{"compound": "stishovite (SiO2)", "space_group": "No. 136", "experiment": "a = 4.179, c = 2.665 Å (stishovite, 298 K, X-ray diffraction), density = 4.288 g/cm³ (stishovite)", "method": "r2SCAN", "a-axis lattice constant [angstrom]": 4.185, "cell length c [angstrom]": 2.669, "density ρ [g/cc]": 4.269, "avg. NN distance r_NN [angstrom]": 1.760, "smallest interatomic separation [angstrom]": 1.760}
{"compound": "LaIrGe3", "space_group": "I4mm", "method": "LDA", "N(E) within ~0.4 eV of E_F [states/eV per atom]": 0.321}
{"compound": "Sn3Ge3Se3Te2S", "space_group": "No. 38", "method": "PET-OMAD-S (machine-learned potential)", "formation energy per atom [eV per atom]": -0.3}
{"compound": "Si3Ge2Sn", "space_group": "No. 156", "method": "PBEsol", "remark": "doubtful", "elastic stiffness coefficient c44 [GPa]": 41.71, "ν (Hill average)": 0.262, "empirically estimated Vickers hardness [GPa]": 6.161, "polycrystalline longitudinal sound velocity [km s⁻¹]": 5.519, "polycrystalline shear wave velocity [km s⁻¹]": 3.136, "θ_D from the mean sound velocity [K]": 363.8}
{"compound": "CaIrO3", "space_group": "No. 63", "system": "neutral interstitial B (B_{i}), 30-atom host supercell, chemical potentials taken from the elemental phases", "method": "SevenNet-0 (machine-learned potential)", "E_form [eV]": -1.7}
{"compound": "NbZrO4", "space_group": "No. 115", "system": "substitutional Si on the Nb site (Si_{Nb}), -2.4% (001) epitaxial strain, dopant fraction 1/4", "method": "PBE", "remark": "doubtful", "N(E) within ~0.4 eV of E_F [states/eV per atom]": 0.438}
{"compound": "SnO", "space_group": "No. 31", "system": "sheet, layer number N = 1", "experiment": "SnO (P4/nmm): electron affinity = 3.8 eV (printed film about 4 nm thick, UPS)", "method": "r2SCAN+rVV10", "conduction band minimum below the vacuum level [eV]": 2.8}
{"compound": "Heusler LuCu2In(110) surface", "space_group": "No. 225", "system": "4.6 Å thin film", "method": "PBE", "avg. NN distance r_NN [angstrom]": 2.760, "distance between the top and bottom atomic planes of the slab [angstrom]": 2.542, "smallest interatomic separation [angstrom]": 2.754}
{"compound": "sinoite (Si2N2O)", "system": "neutral interstitial H (H_{i}), 40-atom host supercell, chemical potentials taken from the elemental phases", "method": "MACE-MPA-0 (machine-learned potential)", "E_form [eV]": 2.5}
{"compound": "SrPd2AsP", "space_group": "No. 107", "system": "neutral Sr self-interstitial (Sr_{i}), 25-atom host supercell, chemical potentials taken from the elemental phases", "method": "vdW-DF-cx", "remark": "doubtful: it includes the strain energy of another functional's geometry", "E_form [eV]": 2.9}
{"compound": "MoRuCoPtSi8", "space_group": "No. 10", "method": "r2SCAN", "remark": "doubtful: it includes the strain energy of another functional's geometry", "mixing energy relative to Ru2CoPtSi8 and Mo2CoPtSi8 in the P2/m structure [meV atom⁻¹]": 32.21}
{"compound": "Ba2ZnGe2O7", "space_group": "No. 113", "system": "neutral missing Ba atom (v_{Ba}), 24-atom host supercell, chemical potentials taken from the elemental phases", "method": "SevenNet-0+D3(BJ) (machine-learned potential)", "E_form [eV]": 9.9}
{"compound": "ordered HgSe0.4Te0.6(11-20) surface", "space_group": "No. 160", "system": "9.2 Å thin film", "method": "PBE", "conduction band minimum below the vacuum level [eV]": 4.5}
{"compound": "Ga2Al3P5", "space_group": "Cm", "system": "neutral P vacancy (site 1 of 5), 30-atom cell", "method": "r2SCAN0", "remark": "doubtful: the run may have ended in a false, metastable or unconverged electronic or spin state", "theoretical max. energy gap near E_F [eV]": 1.654, "theoretical E_gap (HOMO-LUMO) [eV]": 0.000, "net spin magnetic moment per cell [Bohr magnetons]": 0.000, "highest spin magnetic moment among all atomic sites [Bohr magnetons]": 0.000}
{"compound": "pyrite-type PdSe2", "method": "optB88-vdW", "N(E) within ~0.4 eV of E_F [states/eV per atom]": 0.579}
{"compound": "BaGa4Se7", "space_group": "Pc", "system": "S substituting for Se (site 7 of 7), 1 in 14", "method": "SevenNet-l3i5+D3(BJ) (machine-learned potential)", "substitutional energy [eV]": -0.4}
{"compound": "ordered Cs0.5K1.5SeS2", "space_group": "No. 8", "method": "PBEsol", "mean atomic volume [Å³/atom]": 28}
{"compound": "CoPd2Ni3", "space_group": "No. 38", "method": "MACE-MPA-0 (machine-learned potential)", "mean atomic volume [Å³/atom]": 13}
{"compound": "PbSiCTe", "space_group": "R3m", "system": "sheet, 1 layer", "method": "LDA", "remark": "doubtful", "ionization energy [eV]": 4.6}
{"compound": "zinc-blende GaP(110) surface", "space_group": "No. 216", "system": "11.5 Å thin film", "experiment": "ionisation energy = 6.01 eV ((110) face)", "method": "PBE+D4", "ionization energy [eV]": 5.3}
{"compound": "ZrTaTe4", "space_group": "No. 164", "system": "substitutional Nb on the Ta site (Nb_{Ta}), sublattice concentration 1/4", "method": "PBE", "remark": "doubtful: it includes the strain energy of another functional's geometry", "substitutional energy [eV]": -0.3}
{"compound": "Ti2AuCuSi4", "space_group": "P-4m2", "system": "Ta substituting for Ti, 1 in 8", "method": "PBE", "remark": "doubtful: it includes the strain energy of another functional's geometry", "substitutional energy [eV]": 0.3}
{"compound": "MgHgSe2", "space_group": "P3m1", "system": "Sb substituting for Se (next to 1 Hg and 3 Mg), 12.5% Sb", "method": "r2SCAN", "a-axis lattice constant [angstrom]": 4.335, "cell length c [angstrom]": 7.067, "average bond length at the dopant site (4 nearest neighbors) [angstrom]": 2.762, "atomic volume change ΔΩ/Ω_0 [%]": 3.113}
{"compound": "ThCl4", "space_group": "I41/amd", "system": "(110) surface, 14.9 Å film", "method": "r2SCAN+rVV10", "ionization energy [eV]": 8.5}
{"compound": "W2Ag", "space_group": "No. 69", "method": "MACE-MPA-0 (machine-learned potential)", "G_VRH [GPa]": 41.03, "Hill Young's modulus E_H [GPa]": 113.1, "ν (Hill average)": 0.378, "polycrystalline longitudinal sound velocity [km s⁻¹]": 3.616, "polycrystalline shear wave velocity [km s⁻¹]": 1.600, "θ_D from the mean sound velocity [K]": 211.5}
{"compound": "Nb2O5(010) surface", "space_group": "No. 59", "system": "19.3 Å thin film", "method": "rSCAN", "remark": "doubtful: it includes the strain energy of another functional's geometry", "surface formation energy [J/m^2]": 0.7}
{"compound": "Li2H2SO5", "space_group": "No. 4", "experiment": "formation enthalpy = -414.2 kcal/mol (298 K)", "method": "PBEsol", "formation energy per atom [eV per atom]": -1.7}
{"compound": "CrSnO4(100) surface", "space_group": "No. 65", "system": "6.5 Å thin film", "method": "PBEsol+U", "remark": "doubtful: it includes the strain energy of another functional's geometry", "surface formation energy [J/m^2]": 1.1}
{"compound": "LaScTa2O8", "space_group": "No. 8", "system": "neutral interstitial Cu (Cu_{i}), 24-atom host supercell, chemical potentials taken from the elemental phases", "method": "PBE", "E_form [eV]": 3.1}
{"compound": "W2MoTe3Se3", "system": "sheet", "method": "PBE", "remark": "doubtful", "ionization energy [eV]": 5.0}
{"compound": "TiSe", "system": "(100) film, thickness ≈ 10 Å, S substituted for the outermost Se", "method": "vdW-DF2", "N(E) within ~0.2 eV of E_F [states/eV per atom]": 0.812}
{"compound": "chalcopyrite ZnSnAs2(110) surface", "space_group": "No. 122", "system": "4.1 Å thin film", "method": "HSE06", "ionization energy [eV]": 5.5}